| Formula | Space group | Case | Method | Remark | Result | expt. |
|---|---|---|---|---|---|---|
| CuPtBa2 | R3m, #160 | -1.5% biaxial strain in the (0001) plane | PET-OMat-S (machine-learned potential) | - | strain energy per atom 4.026 meV per atom; average in-plane stress (tensile positive) -1.143 GPa | - |
| nickel gallate | Imma, #74 | - | PBEsol+DMFT | - | highest long-lived on-site d-electron moment in the paramagnetic (PM) phase 1.864 Bohr magnetons; largest instantaneous d-shell magnetic moment 1.900 Bohr magnetons | - |
| Cu2InYTe4 | P2/m, #10 | - | evGW@r²SCAN | - | theoretical smallest direct gap 0.294 eV; median optical transition energy 3.235 eV | - |
| Ca2B2SiO7 | P-42_1m, #113 | +2% uniaxial strain along [100] | PET-OMAD-S (machine-learned potential) | - | average volume per atom 10.2 Å³/atom | unstrained Ca2B2SiO7 (P-421m): volume = 10.19 Å³/atom (diffraction) |
| TlHgCsCl6 | P312, #149 | - | r²SCAN | doubtful | directionally averaged hole effective mass (harmonic mean) 4.689 m0 | - |
| titanium monosilicide | Cmmm, #65 | - | r²SCAN | - | cell length a 3.655 Å; b-axis lattice constant 4.133 Å; cell length c 3.805 Å; density ρ 4.388 g/cm3; average nearest-neighbor distance 2.638 Å | TiSi (FeB type, Pnma): density = 4.34 g/cm³ |
| TaMo3S8 | Imm2 | - | r²SCAN+rVV10 | - | electronic density of states near the Fermi level (within about 0.4 eV) 0.250 states/eV per atom | - |
| Cu3NiRuCo2 | Fmm2, #42 | I4mm order with 40% unlike pairs | GGA-PBEsol | - | average volume per atom 11.2 Å³/atom | - |
| AgY4Mg3 | P4/mmm, #123 | - | HSE | - | theoretical band gap 0.00 eV | - |
| FeCo6Sb | P4/mmm | - | GGA-PBEsol | - | density ρ 9.645 g/cm3; average nearest-neighbor distance 2.457 Å; cell length a 3.603 Å; cell length c 7.044 Å; mean Co-site bond distance (CN = 12) 2.530 Å | - |
| Ti6Si2BC | C2/m, #12 | +1% biaxial strain in the (001) plane | GGA-PBEsol | - | theoretical band gap 0.00 eV | - |
| Zn4Si3GeO12 | P-1, #2 | at 10 GPa | HSE | - | maximum first-shell O–neighbour separation r_max 2.137 Å; dilatation ΔV/V -3.439 % | - |
| Bi2RuO6 | C2/m, #12 | - | PBEsol+DMFT | - | highest long-lived on-site d-electron moment in the paramagnetic (PM) phase 0.270 Bohr magnetons; largest instantaneous d-shell magnetic moment 1.680 Bohr magnetons; ratio of the quasiparticle effective mass to the band mass 1.214 | - |
| Sc3SnN2 | P63/mmc | - | optB88-vdW | - | electronic density of states near the Fermi level (within about 0.4 eV) 0.261 states/eV per atom | - |
| Al5Cu2Ti | I4/mmm, #139 | - | r²SCAN+rVV10 | - | electronic density of states near the Fermi level (within about 0.2 eV) 0.331 states/eV per atom | - |
| Ga4Ni5Mn | P4/mmm, #123 | at 5 GPa | GGA-PBEsol | - | average volume per atom 11.6 Å³/atom | - |
| GaRhLi2 | F-43m, #216 | +1.2% biaxial strain in the (001) plane | DFT-LDA | - | electronic density of states near the Fermi level (within about 0.2 eV) 0.335 states/eV per atom; average electron speed at the Fermi level 7.587 10⁵ m/s | - |
| monoclinic TaBiBa2O6 | - | +0.75% uniaxial strain along [001] | GGA-PBEsol | - | optical absorption threshold at 10 per micron 3.196 eV; power reflection coefficient at 589 nm 19.99 %; refractive index at a wavelength of 589 nm 2.617; extinction coefficient at 589 nm 0.000; refractive index at a wavelength of 193 nm 1.783; extinction coefficient at 193 nm 1.339 | - |
| neptunyl(VI) fluoride | R-3m, #166 | - | LDA+U | - | highest spin magnetic moment among all atomic sites 1.133 Bohr magnetons | - |
| Ru4Si3Ge | R3 | +2.4% uniaxial strain along [1-100], other dimensions held | r²SCANh | - | theoretical smallest direct gap 0.750 eV | - |
| Pd2Pt5Cd | I4/mmm, #139 | - | GGA-PBEsol | - | electronic density of states near the Fermi level (within about 0.2 eV) 1.176 states/eV per atom | - |
| Sr3NiAs2O9 | P-3m1 | - | HSE03 | - | highest spin magnetic moment among all atomic sites 1.741 Bohr magnetons | - |
| CoIn2TiO6 | R3 | +2.25% biaxial strain in the (0001) plane, other dimensions held | GGA-PBEsol | - | highest spin magnetic moment among all atomic sites 2.538 Bohr magnetons; strain energy per atom 13.92 meV per atom; average in-plane stress (tensile positive) 8.755 GPa | - |
| Ni5PtPd2 | Cmmm, #65 | - | r²SCAN | - | average volume per atom 12.4 Å³/atom | - |
| Mn2TaB | Cmcm, #63 | - | GGA-PBEsol | - | formation energy -0.52 eV/atom | - |
| Ga6P2BiSb3 | P3m1, #156 | - | SevenNet-0 (machine-learned potential) | - | average volume per atom 27.3 Å³/atom | - |
| CaAg2Se4 | I41/a | at 4 GPa | r²SCAN | - | dilatation ΔV/V -10.40 % | - |
| HfYSb | P4/nmm, #129 | - | PBEsol+SOC | - | theoretical band gap 0.00 eV | - |
| trifluoromethyl iodide | Cmc2_1, #36 | -0.75% biaxial strain in the (010) plane | HSEsol | - | theoretical band gap 4.64 eV | - |
| CdFe2Ti | P4/mmm, #123 | - | GGA-PBEsol | doubtful | formation energy 0.01 eV/atom | - |
| Al4IrCeGe2 | P4/mmm, #123 | - | GGA-PBEsol | - | total magnetic moment per atom 0.07 μB per atom | - |
| Rb2SiH6 | Fm-3m | - | HSE | - | average volume per atom 15.0 Å³/atom | - |